Simulation summary

compound & symmetry & case & theory & remark & result & lab value \\
\hline
orthorhombic TaW & #67 & -1% biaxial strain parallel to (100) & EAM (force field) & - & average volume per atom 16.7 Å^3/atom & - \\
orthorhombic Ni3Au3Sn2 & #25 & - & r²SCAN & - & theoretical bandgap 0.00 eV & - \\
tetragonal CdSc2Te4 & #82 & uniaxial strain ∥ [001]: -4.5% & TASK & - & theoretical bandgap 2.20 eV & - \\
MgYGaSnN4 & Pm & - & GW (G0W0 from PBE) & - & theoretical bandgap 1.55 eV & - \\
orthorhombic Mg3ZnO4 & #65 & +2.4% biaxial strain parallel to (001) & PBEsol & - & lowest q = 0 optical phonon frequency ν_opt (minus sign if imaginary) 149.7 cm^-1; average electronic part of the relative permittivity 3.665 & - \\
TiPtS2Se2 & P2/m & on the lattice of SnPtS2Se2 & PBE+D3(BJ) & - & bulk modulus B0 25 GPa & - \\
orthorhombic HfTi3Si4 & #47 & - & LAK & doubtful: the k-mesh, or the interpolation on it, may be too coarse & density of states within about 0.2 eV of the Fermi energy 0.496 states/eV per atom & - \\
PbGe & F-43m & - & PET-MAD-S 1.6 (machine-learned potential) & without LO-TO splitting & maximum zone-center phonon frequency (no LO-TO splitting) 188 cm^-1 & - \\
marcasite FeS2 & #58 & - & HSE06 & - & theoretical bandgap 2.17 eV & - \\
monoclinic Ge3Si & #10 & - & HSEsol & - & theoretical lowest direct band-gap energy E_dir 0.429 eV & - \\
TaNb2P3 & Imm2 & - & PET-OMat-S (machine-learned potential) & - & bulk modulus B0 190 GPa & - \\
Hg6Si2O7 & - & ultrathin sheet, uniaxial strain of -1.2% parallel to the shortest primitive vector & PBE & - & CBM depth below vacuum 3.58 eV & - \\
rhombohedral MgOsO3 & #148 & - & PBEsol & doubtful & unit-cell edge length a 4.838 Å & - \\
monoclinic ZrTiV2N4 & #10 & +1.2% biaxial strain parallel to (001) & MACE-MPA-0 (machine-learned potential) & - & average volume per atom 9.8 Å^3/atom & - \\
monoclinic Fe3Co8Pd & #10 & +2% biaxial strain parallel to (010) & PBEsol & - & density of states within about 0.4 eV of the Fermi energy 1.112 states/eV per atom; spin polarization near the Fermi level -50.22 %; largest local spin magnetic moment μ_spin 2.640 μ_B; strain energy Es 5.836 meV atom⁻¹; ⟨σ∥⟩ (tension positive) 3.848 GPa & - \\
monoclinic Zn5S3Te2 & #5 & uniaxial strain ∥ [010]: +3% & PBEsol & - & unit-cell edge length a 12.44 Å; cell parameter along the b axis 5.804 Å; lattice parameter c 8.801 Å; D_calc 5.001 g/cm3; ⟨dNN⟩ 2.391 Å; shortest S nearest-neighbour distance 2.335 Å & - \\
ScInN2 & P-3m1 & - & PET-OMat-S (machine-learned potential) & - & polycrystalline shear modulus in the Voigt-Reuss-Hill approximation 110.7 GPa; Hill-averaged Young's modulus 274.9 GPa; ω_max(Γ) of the simulation cell 605.9 cm^-1; E − E(P3m1 ordering) -9.144 meV atom⁻¹ & - \\
hexagonal HgZnS2 & #186 & uniaxial strain ∥ [11-20]: +0.8% & PBEsol & without LO-TO splitting & maximum zone-center phonon frequency (no LO-TO splitting) 328 cm^-1 & - \\
WSiC2 & P63mc & -3% biaxial strain in the (0001) plane & PBE & - & lowest q = 0 optical phonon frequency ν_opt (minus sign if imaginary) 58.02 cm^-1 & - \\
cubic perovskite SrTiO3 & - & +4.5% biaxial strain parallel to (001) & PBE & - & lowest q = 0 optical phonon frequency ν_opt (minus sign if imaginary) -298.9 cm^-1 & - \\
cubic Na2TiCl6 & #225 & - & PET-MAD-S 1.6 (machine-learned potential) & - & lowest q = 0 optical phonon frequency ν_opt (minus sign if imaginary) -85.58 cm^-1 & - \\
CsInS3 & P21/c & - & PBEsol & - & theoretical lowest direct band-gap energy E_dir 2.053 eV & - \\
tetragonal Sr2ScTaO6 & #123 & - & MACE-MPA-0 (machine-learned potential) & - & bulk modulus B0 153 GPa & - \\
NiSc & Pm-3m & -3% biaxial strain in the (001) plane & r²SCAN & - & theoretical bandgap 0.00 eV & - \\
monoclinic GaSb3Se3Te3 & #8 & - & PBE+D3(BJ) & - & D_calc 6.381 g/cm3; ⟨dNN⟩ 2.863 Å; unit-cell edge length a 7.088 Å; cell parameter along the b axis 4.095 Å; lattice parameter c 19.05 Å; ∠(a, c) of the conventional cell 96.98 degrees & - \\
KBiTe2 & R-3m & - & PBEsol0 & - & theoretical bandgap 2.15 eV & - \\
hexagonal Au2AgIn & #187 & at 0.5 GPa & PBE & - & density of states within about 0.4 eV of the Fermi energy 0.334 states/eV per atom & - \\
monoclinic Ta2MoVC4 & #12 & +1% biaxial strain parallel to (001) & r²SCAN & - & longest C–X distance (X = first-shell neighbor) 2.229 Å; out-of-plane strain normal to (001) -0.593 % & - \\
NaNbO3 & R3c & - & PBEsol & - & D_calc 4.566 g/cm3; ⟨dNN⟩ 1.998 Å; unit-cell edge length a 5.489 Å; lattice parameter c 13.70 Å; mean distance between the sodium site and the 6 closest atoms 2.479 Å & a = 5.481, c = 13.685 Å (12 K, neutron powder diffraction); NaNbO3 (natroniobite): density 4.4 g/cm³ (natural mineral, specific gravity) \\
D019 Ti3Ga & #194 & +1.5% equibiaxial strain in (0001), other strain components zero & PBEsol & - & strain energy Es 6.359 meV atom⁻¹; ⟨σ∥⟩ (tension positive) 4.142 GPa & - \\
KF & Fm-3m & -1% uniaxial strain along [001] & r2SCAN+D3(BJ)-ATM & - & average electron effective mass 0.54 mₑ & - \\
monoclinic Pb2SSe & #10 & - & PBEsol & - & formation energy -0.55 eV atom⁻¹ & - \\